{"formula": "YNi11Si", "sg": "C2/m, No. 12", "xc": "DFT-r2SCAN", "V/N [Å³ per atom]": 12}
{"formula": "Sc3ZrAs4", "sg": "P4/mmm", "xc": "DFT-r2SCAN", "G [GPa]": 66, "elastic modulus (E) [GPa]": 163}
{"formula": "Bi2Sb2Te3", "sg": "R-3m, No. 166", "xc": "r2SCAN+rVV10", "magnetization M [μ_B/atom]": 0.0}
{"formula": "NbMoInB2", "sg": "Cmcm, No. 63", "xc": "r2SCAN+rVV10", "theoretical density [g/cm³]": 7.84, "formation energy with respect to competing phases [meV per atom]": 28, "E_coh per atom [eV per atom]": 6.14, "DOS at the Fermi level [per eV per atom]": 0.35}
{"formula": "Pd5Cu2Si", "sg": "Pbam, No. 55", "xc": "DFT-r2SCAN", "magnetization M [μ_B/atom]": 0.0}
{"formula": "Rb2CaInOF5", "sg": "I4mm, No. 107", "xc": "DFT-HSE06", "calculated E_gap [eV]": 4.7}
{"formula": "YCo", "sg": "P63/mmc", "xc": "DFT-r2SCAN", "largest site-resolved magnetic moment [Bohr magnetons]": 1.60, "saturation magnetisation μ_0M_s [T]": 0.00, "modulus of the electron spin polarization P(EF) [%]": 0.00, "energy change from FM to the most stable non-FM ordering [meV per magnetic atom]": -32, "measured": "YCo (amorphous): saturation moment per atom = 0.3 μB (film, 4.2 K)"}
{"formula": "Cs2PbW2MoO12", "sg": "C2, No. 5", "xc": "DFT-r2SCAN", "V/N [Å³ per atom]": 16}
{"formula": "Tb2FeSe4", "sg": "Pnma, No. 62", "xc": "DFT-HSE06", "remark": "4f levels left out", "calculated E_gap [eV]": 2.2}
{"formula": "Rh5AgIn6", "sg": "Pmmm, No. 47", "xc": "DFT-HSE06", "calculated E_gap [eV]": 0.0}
{"formula": "VW12Pb", "sg": "I4/mmm, No. 139", "xc": "DFT-r2SCAN", "V/N [Å³ per atom]": 17}
{"formula": "Ba3Fe2O6", "sg": "I4/mmm", "xc": "r2SCAN+U", "V/N [Å³ per atom]": 16}
{"formula": "4H-InAs", "sg": "P63mc", "case": "(11-20) surface", "xc": "r2SCAN+rVV10", "E_vac − E_VBM [eV]": 5.2, "measured": "InAs (F-43m): ionisation energy = 5.42 eV"}
{"formula": "TlSr2ScV2O10", "sg": "P-1, No. 2", "xc": "B3LYP", "V/N [Å³ per atom]": 15}
{"formula": "CuNi3Te8", "sg": "P-3m1", "xc": "r2SCAN+rVV10", "K0 [GPa]": 58}
{"formula": "Cs2Mg19Te20", "sg": "P-4m2, No. 115", "xc": "r2SCAN+rVV10", "K0 [GPa]": 35}
{"formula": "Be2GaVN4", "sg": "I-42m", "case": "(102) surface", "xc": "DFT-r2SCAN", "specific surface energy [J m-2]": 2.1}
{"formula": "LuZr2NiPt2Sn2Bi", "sg": "C2221", "case": "(010) surface, no spin", "xc": "DFT-r2SCAN", "specific surface energy [J m-2]": 1.6}
{"formula": "Mo4N3", "sg": "Imm2, No. 44", "xc": "r2SCAN+rVV10", "magnetization M [μ_B/atom]": 0.0}
{"formula": "Ba3Sr6Mg6Cu6As4P8", "sg": "C2/m, No. 12", "xc": "DFT-HSE06", "calculated smallest direct band-gap energy Eg,dir [eV]": 1.61, "calculated band gap with SOC [eV]": 1.10, "theoretical density [g/cm³]": 4.36, "formation energy with respect to competing phases [meV per atom]": 29}
{"formula": "Hf15Ti4C16As4", "sg": "R-3m, No. 166", "xc": "r2SCAN+rVV10", "theoretical density [g/cm³]": 10.70, "E_coh per atom [eV per atom]": 7.61, "DOS at the Fermi level [per eV per atom]": 0.269}
{"formula": "MnPdTeO6", "sg": "P312", "xc": "r2SCAN+U", "V/N [Å³ per atom]": 11}
{"formula": "BaSrAl2Si2N6", "sg": "Pmc2_1, No. 26", "xc": "DFT-HSE06", "calculated E_gap [eV]": 3.8}
{"formula": "Cu3Au-type TiIr3", "xc": "DFT-r2SCAN", "V/N [Å³ per atom]": 14, "measured": "volume = 14.21 Å³/atom (diffraction)"}